When Ni6Zn5Ga [P2/m, #10] is calculated with r2SCAN meta-GGA, the calculated Eg is 0.0 eV.
When wolframite-type zinc molybdate is calculated with GW (G0W0@r2SCAN), the calculated Eg is 3.6 eV. When it is measured, the band gap is 3.17 eV (powder, diffuse reflectance).
We ran HSE06 hybrid DFT on BaSrAg2H6 [C2/c, #15] and found that its calculated Eg is 1.2 eV.
When Hf2Pd9Bi [P4/mmm, #123] is calculated with r2SCAN meta-GGA, the calculated Eg is 0.0 eV.
We ran HSE06 hybrid DFT on CDO-type zeolite silicon dioxide [Cmcm, #63] and found that its calculated Eg is 7.3 eV. In experiments on SiO2 (amorphous, fused silica), the band gap is 9.0 eV (298 K).
When ordered AuI0.5Br0.5 [P2/c, #13] is calculated with r2SCAN+rVV10, the calculated Eg is 2.0 eV.
We ran HSE06 hybrid DFT on BaMo6S8 [R-3, #148] and found that its calculated Eg is 0.3 eV.
We ran r2SCAN meta-GGA on Na3OsO5 [P3_121, #152] and found that its calculated Eg is 0.7 eV.